Relaxed structures from a DFT study of Nb on Si's site in GeSi (F-43m)

They can include metastable forms and reference structures, such as a clean host or a free molecule. Learned potentials proposed many of the starting structures, and made any amorphous part.

A periodic cell (Ge27NbSi26, charge -1, atomic moments summing to 1.2 μB), relaxed in r2SCAN:
54
Lattice="-8.3202 0 8.3202 0 8.3202 8.3202 -8.3202 8.3202 0" pbc="T T T"
Ge -5.487 5.496 0.016
Ge -5.516 2.739 2.796
Ge -8.303 5.497 2.825
Ge -2.811 5.592 2.83
Ge -11.042 8.28 2.812
Ge -8.221 11 2.778
Si -6.883 6.964 4.098
Si -4.136 4.129 4.194
Si -9.666 9.7 4.187
Ge -5.516 5.594 5.505
Ge -8.283 8.269 5.55
Ge -5.528 11.04 5.511
Ge -13.824 8.278 5.601
Ge -11.058 11.076 5.589
Ge -8.284 13.884 5.607
Si -6.834 4.176 6.902
Si -9.687 6.901 6.937
Si -4.122 6.927 6.95
Si -6.91 9.684 6.936
Si -12.452 9.696 6.983
Si -9.67 12.477 6.97
Ge -11.074 8.265 8.346
Ge -5.517 8.305 8.339
Ge -2.765 11.04 8.333
Ge -8.287 11.061 8.347
Ge -8.288 5.574 8.352
Ge -13.859 11.001 8.422
Ge -11.039 13.88 8.352
Nb -8.151 2.64 8.517
Ge -16.308 8.349 8.663
Si -6.888 6.923 9.747
Si -9.694 9.682 9.725
Si -4.116 9.669 9.746
Si -12.453 12.473 9.696
Si -6.902 12.462 9.733
Si -9.622 15.256 9.735
Si -9.755 4.206 9.768
Si -12.521 6.959 9.75
Ge -14.124 8.446 10.819
Ge -8.292 8.306 11.121
Ge -11.116 11.042 11.109
Ge -13.836 13.828 11.12
Si -12.584 9.6 12.364
Si -9.681 6.933 12.524
Si -6.882 9.668 12.521
Si -9.699 12.413 12.499
Si -15.263 12.478 12.503
Si -12.452 15.226 12.507
Ge -11.133 8.339 13.827
Ge -8.296 11.032 13.874
Ge -11.069 13.809 13.883
Si -12.461 12.414 15.248
Si -9.641 9.515 15.312
Si -15.22 15.261 15.349

A periodic cell (Ge64NbSi63, atomic moments summing to 0.7 μB), relaxed in r2SCAN:
128
Lattice="-11.0936 0 11.0936 0 11.0936 11.0936 -11.0936 11.0936 0" pbc="T T T"
Ge -2.776 2.775 0.001
Ge -2.776 0.005 2.77
Ge -5.549 2.778 2.772
Ge -8.32 5.548 2.772
Ge -2.789 5.566 2.775
Ge -8.253 11.033 2.835
Ge -0.082 2.859 2.853
Si -4.164 4.165 4.159
Si -6.937 6.94 4.156
Si -9.712 9.691 4.176
Si -12.51 12.486 4.184
Ge -8.32 2.776 5.542
Ge -5.551 5.554 5.543
Ge -11.098 11.1 5.545
Ge -8.323 13.87 5.546
Ge -2.791 2.78 5.561
Ge -8.324 8.313 5.558
Si -6.935 4.164 6.928
Si -9.715 6.937 6.932
Si -4.162 6.936 6.93
Si -12.483 9.709 6.93
Si -6.934 9.71 6.931
Si -15.256 12.48 6.931
Si -9.709 12.483 6.931
Si -12.482 15.258 6.933
Ge -11.095 2.778 8.316
Ge -5.535 2.78 8.302
Ge -8.318 5.565 8.305
Ge -2.775 5.552 8.319
Ge -11.096 8.327 8.319
Ge -5.548 8.324 8.316
Ge -13.867 11.098 8.318
Ge -8.322 11.096 8.317
Ge -11.096 13.87 8.318
Ge -8.323 16.642 8.318
Si -9.707 4.186 9.682
Si -12.483 6.937 9.702
Si -6.933 6.94 9.704
Si -15.254 9.709 9.702
Si -9.706 9.71 9.706
Si -4.163 9.709 9.702
Si -18.002 12.483 9.677
Si -12.481 12.483 9.706
Si -6.934 12.481 9.704
Si -15.254 15.256 9.704
Si -9.708 15.255 9.706
Si -12.48 18.031 9.704
Ge -8.246 2.842 11.017
Ge -0.068 11.023 11.015
Ge -16.642 5.55 11.09
Ge -11.095 5.555 11.09
Ge -5.536 5.563 11.09
Ge -13.867 8.326 11.089
Ge -8.32 8.324 11.092
Ge -2.789 8.311 11.089
Ge -16.639 11.097 11.089
Ge -11.095 11.097 11.092
Ge -5.547 11.096 11.091
Ge -13.869 13.87 11.091
Ge -8.321 13.868 11.092
Ge -11.097 16.642 11.091
Ge -8.324 19.414 11.093
Si -12.506 4.191 12.476
Si -15.254 6.938 12.472
Si -9.709 6.937 12.477
Si -18.007 9.69 12.475
Si -12.482 9.71 12.479
Si -6.934 9.71 12.477
Nb -20.816 12.495 12.482
Si -15.255 12.483 12.477
Si -9.706 12.48 12.479
Si -4.164 12.483 12.478
Si -18.007 15.278 12.478
Si -12.48 15.253 12.479
Si -6.935 15.256 12.476
Si -15.255 18.031 12.483
Si -9.707 18.024 12.478
Si -12.502 20.781 12.478
Ge -8.321 5.555 13.864
Ge -16.629 8.313 13.864
Ge -11.094 8.324 13.865
Ge -5.55 8.324 13.866
Ge -13.868 11.098 13.864
Ge -8.321 11.095 13.867
Ge -16.638 13.872 13.865
Ge -11.094 13.867 13.865
Ge -13.867 16.643 13.863
Ge -11.094 19.413 13.862
Si -15.255 9.712 15.25
Si -12.48 18.028 15.249
Si -15.253 20.802 15.25
Si -12.481 6.94 15.252
Si -9.709 9.709 15.253
Si -18.005 12.487 15.272
Si -12.481 12.481 15.253
Si -6.933 12.482 15.251
Si -20.799 15.283 15.276
Si -15.252 15.257 15.251
Si -9.709 15.255 15.251
Si -18.025 18.028 15.255
Ge -13.871 8.324 16.636
Ge -8.319 8.325 16.638
Ge -11.093 11.098 16.641
Ge -5.547 11.095 16.637
Ge -13.866 13.872 16.639
Ge -16.639 16.641 16.642
Ge -11.095 16.643 16.637
Ge -13.868 19.415 16.636
Ge -11.096 5.565 16.652
Ge -16.629 11.098 16.651
Si -12.484 9.71 18.021
Si -15.254 12.489 18.025
Si -9.706 12.486 18.025
Si -18.029 15.255 18.026
Si -12.48 15.257 18.025
Si -20.796 18.031 18.024
Si -15.252 18.029 18.026
Si -18.025 20.801 18.026
Ge -11.097 8.311 19.395
Ge -13.882 11.097 19.397
Ge -8.321 11.096 19.407
Ge -16.641 13.871 19.414
Ge -13.869 16.64 19.413
Ge -16.642 19.413 19.414
Si -12.504 12.485 20.774
Si -15.254 15.255 20.801
Si -18.032 18.027 20.8
Si -20.799 20.778 20.772

A periodic cell (Ge64NbSi63, atomic moments summing to 0.7 μB), relaxed in r2SCAN:
128
Lattice="-11.0936 0 11.0936 0 11.0936 11.0936 -11.0936 11.0936 0" pbc="T T T"
Ge -5.547 2.776 2.774
Ge -8.32 5.545 2.773
Ge -5.542 8.315 2.773
Ge -8.3 11.023 2.791
Ge -0.104 2.874 2.877
Si -4.162 4.168 4.158
Si -6.934 6.936 4.159
Si -9.711 9.686 4.173
Si -12.505 12.466 4.179
Ge -8.319 2.776 5.547
Ge -5.547 5.549 5.547
Ge -13.867 8.32 5.547
Ge -11.089 11.091 5.548
Ge -8.322 13.865 5.542
Ge -2.785 2.775 5.555
Ge -11.095 5.542 5.552
Ge -8.32 8.316 5.551
Si -6.936 4.168 6.932
Si -9.711 6.945 6.927
Si -4.161 6.939 6.932
Si -12.481 9.712 6.932
Si -6.935 9.714 6.931
Si -15.254 12.479 6.933
Si -9.709 12.486 6.933
Si -12.48 15.258 6.931
Ge -11.086 2.771 8.332
Ge -5.538 2.775 8.308
Ge -13.864 5.545 8.322
Ge -2.776 5.545 8.317
Ge -8.318 5.578 8.302
Ge -16.639 8.319 8.32
Ge -11.094 8.325 8.32
Ge -5.544 8.327 8.317
Ge -13.865 11.095 8.321
Ge -8.321 11.097 8.318
Ge -11.095 13.871 8.319
Ge -5.545 13.867 8.32
Ge -8.317 16.635 8.317
Ge -11.095 19.396 8.307
Si -9.701 4.203 9.68
Si -12.48 6.939 9.707
Si -6.932 6.948 9.706
Si -15.253 9.712 9.705
Si -9.707 9.714 9.706
Si -4.158 9.712 9.708
Si -18.006 12.465 9.681
Si -12.481 12.487 9.706
Si -6.931 12.482 9.707
Si -15.255 15.258 9.706
Si -9.706 15.256 9.706
Si -12.483 18.023 9.704
Ge -8.211 2.872 10.993
Ge -13.858 2.773 11.099
Ge -11.091 5.559 11.097
Ge -5.53 5.571 11.092
Ge -13.866 8.325 11.093
Ge -8.318 8.33 11.094
Ge -2.787 8.303 11.092
Ge -16.637 11.091 11.097
Ge -11.094 11.098 11.092
Ge -5.543 11.096 11.095
Ge -13.867 13.871 11.092
Ge -8.319 13.867 11.092
Ge -11.095 16.637 11.092
Ge -5.543 16.635 11.091
Ge -8.316 19.4 11.089
Ge -11.127 22.087 11.061
Si -12.512 4.205 12.485
Si -15.261 6.946 12.474
Si -9.707 6.948 12.48
Si -18.012 9.686 12.475
Si -12.481 9.715 12.48
Si -6.932 9.716 12.482
Si -15.253 12.486 12.478
Si -9.707 12.485 12.479
Si -4.159 12.487 12.481
Nb -20.815 12.585 12.465
Si -17.997 15.292 12.482
Si -12.48 15.256 12.482
Si -6.933 15.256 12.479
Si -15.253 18.032 12.487
Si -9.708 18.023 12.479
Si -12.505 20.767 12.483
Ge -13.889 5.58 13.87
Ge -8.322 5.557 13.864
Ge -11.093 8.33 13.869
Ge -5.548 8.323 13.868
Ge -13.868 11.097 13.866
Ge -8.32 11.098 13.867
Ge -2.779 11.087 13.859
Ge -16.644 13.865 13.865
Ge -11.094 13.867 13.869
Ge -13.87 16.636 13.87
Ge -11.098 19.4 13.87
Si -18.032 12.474 15.248
Si -12.481 6.948 15.255
Si -15.256 9.714 15.251
Si -9.706 9.716 15.255
Si -12.48 12.482 15.256
Si -6.933 12.486 15.254
Si -20.8 15.291 15.28
Si -15.256 15.251 15.255
Si -9.707 15.256 15.255
Si -18.027 18.031 15.254
Si -12.483 18.021 15.259
Si -15.254 20.803 15.255
Ge -13.87 8.328 16.643
Ge -8.319 8.324 16.639
Ge -16.642 11.097 16.638
Ge -11.093 11.096 16.644
Ge -5.548 11.093 16.639
Ge -13.866 13.867 16.643
Ge -16.64 16.64 16.639
Ge -11.094 5.569 16.655
Si -12.479 9.712 18.03
Si -15.255 12.484 18.026
Si -9.706 12.487 18.028
Si -12.478 15.249 18.035
Si -18.025 15.251 18.022
Si -20.793 18.031 18.027
Si -15.252 18.028 18.027
Si -18.026 20.803 18.028
Ge -13.867 11.097 19.413
Ge -8.328 11.088 19.409
Si -12.476 12.472 20.806
Si -15.247 15.25 20.801
Si -18.023 18.022 20.797
Si -20.798 20.768 20.776

A periodic cell (Ge27NbSi26, net moment 1 μB), relaxed in HSE06 with forces of up to 0.11 eV/Å left:
54
Lattice="-8.3202 0 8.3202 0 8.3202 8.3202 -8.3202 8.3202 0" pbc="T T T"
Ge -5.508 2.754 2.782
Ge -8.291 5.506 2.79
Ge -5.528 8.235 2.758
Ge -0.109 2.883 2.916
Si -4.127 4.153 4.164
Si -6.906 6.911 4.161
Si -9.701 9.664 4.189
Ge -5.516 5.555 5.53
Ge -8.278 2.744 5.568
Ge -11.055 5.515 5.556
Ge -13.839 8.29 5.553
Ge -8.277 8.296 5.557
Ge -11.065 11.074 5.556
Si -6.9 4.194 6.904
Si -9.674 6.92 6.938
Si -4.123 6.92 6.94
Si -12.432 9.669 6.922
Si -6.899 9.697 6.94
Si -9.671 12.466 6.942
Ge -5.397 2.873 8.203
Ge -11.045 2.743 8.33
Ge -13.823 5.506 8.32
Ge -8.276 5.545 8.328
Ge -11.054 8.299 8.333
Ge -5.506 8.306 8.324
Ge -8.285 11.076 8.328
Ge -11.044 13.861 8.33
Ge -8.283 16.529 8.338
Si -9.705 4.194 9.702
Si -12.446 6.91 9.701
Si -6.895 6.935 9.716
Si -9.672 9.697 9.714
Si -4.121 9.694 9.716
Nb -15.249 9.88 9.711
Si -12.42 12.499 9.719
Si -6.897 12.462 9.715
Si -9.679 15.216 9.727
Ge -11.079 5.554 11.096
Ge -8.286 8.307 11.106
Ge -11.07 11.065 11.098
Ge -13.836 13.855 11.096
Ge -11.066 16.608 11.096
Si -9.67 6.921 12.488
Si -12.461 9.663 12.47
Si -6.893 9.694 12.492
Si -9.675 12.443 12.494
Si -15.215 12.504 12.517
Si -12.445 15.231 12.492
Ge -11.059 8.301 13.873
Ge -13.835 11.064 13.861
Ge -16.604 13.866 13.893
Si -9.655 9.663 15.276
Si -12.439 12.445 15.255
Si -15.21 15.221 15.262

A periodic cell (Ge27NbSi26, net moment 1 μB), relaxed in DD-RSH-CAM with forces of up to 0.15 eV/Å left:
54
Lattice="-8.3202 0 8.3202 0 8.3202 8.3202 -8.3202 8.3202 0" pbc="T T T"
Ge -5.494 5.502 0.012
Ge -5.51 2.753 2.791
Ge -8.279 5.502 2.813
Ge -11.063 8.29 2.777
Ge -0.076 2.868 2.9
Si -6.896 6.951 4.137
Si -4.138 4.167 4.17
Si -9.684 9.664 4.178
Ge -5.529 5.569 5.536
Ge -11.055 11.074 5.532
Ge -8.269 2.732 5.605
Ge -11.047 5.508 5.569
Ge -8.276 8.292 5.559
Si -6.886 4.179 6.946
Si -9.661 6.913 6.948
Si -4.125 6.926 6.945
Si -12.398 9.648 6.897
Si -6.895 9.694 6.939
Si -9.671 12.461 6.94
Ge -13.621 11.186 8.207
Ge -11.033 2.746 8.348
Ge -11.047 8.285 8.342
Ge -5.507 8.308 8.333
Ge -8.282 11.071 8.33
Ge -11.045 13.861 8.331
Ge -8.271 16.441 8.329
Ge -8.281 5.536 8.355
Nb -15.36 9.969 9.519
Si -9.72 4.207 9.742
Si -6.895 6.936 9.726
Si -12.501 6.965 9.712
Si -9.672 9.696 9.72
Si -4.12 9.698 9.722
Si -6.898 12.46 9.721
Si -9.682 15.194 9.748
Si -12.388 12.5 9.751
Ge -13.972 8.354 10.976
Ge -11.121 5.591 11.092
Ge -8.29 8.306 11.114
Ge -11.058 11.05 11.133
Ge -13.832 13.854 11.1
Si -12.496 9.642 12.445
Si -9.683 6.924 12.492
Si -6.899 9.696 12.5
Si -9.657 12.434 12.519
Si -15.2 12.487 12.514
Si -12.432 15.224 12.496
Ge -11.068 8.31 13.873
Ge -13.82 11.057 13.865
Ge -16.607 13.847 13.869
Ge -13.836 16.606 13.863
Si -15.192 15.183 15.232
Si -9.646 9.645 15.308
Si -12.433 12.438 15.268

A periodic cell (Ge27NbSi26, net moment 1 μB), relaxed in HSE06 with forces of up to 0.14 eV/Å left:
54
Lattice="-8.3202 0 8.3202 0 8.3202 8.3202 -8.3202 8.3202 0" pbc="T T T"
Ge -2.721 2.745 0.026
Ge -5.499 5.502 0.004
Ge -5.51 2.752 2.789
Ge -8.286 5.501 2.802
Ge -11.059 8.289 2.779
Ge -0.085 2.877 2.905
Si -6.907 6.932 4.15
Si -4.135 4.162 4.167
Si -9.691 9.672 4.182
Ge -5.521 5.567 5.532
Ge -11.058 11.08 5.54
Ge -8.267 2.739 5.588
Ge -11.051 5.511 5.565
Ge -13.833 8.286 5.552
Ge -8.281 8.297 5.558
Si -6.889 4.189 6.927
Si -9.668 6.916 6.944
Si -4.125 6.923 6.946
Si -12.411 9.665 6.905
Si -6.899 9.694 6.942
Si -9.668 12.462 6.942
Ge -5.339 2.871 8.208
Ge -8.279 5.541 8.345
Ge -11.052 8.295 8.334
Ge -5.508 8.307 8.331
Ge -8.284 11.072 8.331
Ge -11.044 13.86 8.328
Ge -8.289 16.468 8.32
Nb -15.321 9.914 9.587
Si -9.716 4.205 9.728
Si -12.475 6.939 9.702
Si -6.892 6.932 9.725
Si -9.671 9.693 9.718
Si -4.121 9.692 9.725
Si -12.398 12.501 9.734
Si -6.897 12.459 9.719
Si -9.683 15.198 9.737
Ge -13.911 8.301 11.028
Ge -11.106 5.578 11.098
Ge -8.286 8.305 11.111
Ge -11.058 11.061 11.114
Ge -13.83 13.852 11.101
Si -9.678 6.924 12.49
Si -12.475 9.664 12.461
Si -6.892 9.69 12.499
Si -9.665 12.438 12.511
Si -15.21 12.495 12.518
Si -12.435 15.228 12.495
Ge -11.068 8.303 13.872
Ge -13.83 11.063 13.868
Ge -16.609 13.854 13.877
Si -15.203 15.194 15.24
Si -9.656 9.659 15.288
Si -12.434 12.44 15.263

A periodic cell (Ge27NbSi26, net moment 1 μB), relaxed in DD-RSH-CAM with forces of up to 0.11 eV/Å left:
54
Lattice="-8.3202 0 8.3202 0 8.3202 8.3202 -8.3202 8.3202 0" pbc="T T T"
Ge -5.556 8.253 2.732
Ge -5.511 2.754 2.78
Ge -8.291 5.506 2.794
Ge -0.107 2.875 2.921
Si -4.126 4.149 4.163
Si -6.902 6.915 4.156
Si -9.699 9.656 4.192
Ge -5.515 5.553 5.529
Ge -8.282 2.742 5.573
Ge -11.058 5.518 5.555
Ge -8.274 8.291 5.557
Ge -11.064 11.069 5.556
Si -6.899 4.188 6.91
Si -9.671 6.917 6.938
Si -4.125 6.922 6.941
Si -12.426 9.657 6.921
Si -6.899 9.697 6.937
Si -9.671 12.466 6.943
Ge -5.382 2.868 8.2
Ge -11.042 2.742 8.328
Ge -13.819 5.506 8.321
Ge -8.28 5.539 8.333
Ge -11.052 8.29 8.336
Ge -5.508 8.309 8.324
Ge -8.284 11.073 8.329
Ge -11.043 13.865 8.333
Ge -8.26 16.533 8.358
Si -9.705 4.188 9.708
Si -12.455 6.917 9.707
Si -6.899 6.937 9.713
Si -9.676 9.697 9.714
Si -4.122 9.698 9.714
Nb -15.254 9.924 9.694
Si -12.418 12.5 9.725
Si -6.898 12.466 9.714
Si -9.675 15.221 9.732
Ge -11.082 5.556 11.095
Ge -8.288 8.309 11.103
Ge -11.073 11.06 11.105
Ge -13.84 13.859 11.094
Ge -11.07 16.611 11.093
Si -9.67 6.922 12.487
Si -12.47 9.65 12.462
Si -6.899 9.698 12.49
Si -9.677 12.443 12.497
Si -15.21 12.501 12.517
Si -12.448 15.234 12.49
Ge -11.057 8.301 13.874
Ge -13.829 11.059 13.858
Ge -16.601 13.866 13.892
Ge -13.843 16.612 13.869
Si -9.646 9.654 15.287
Si -12.438 12.443 15.253
Si -15.205 15.222 15.263
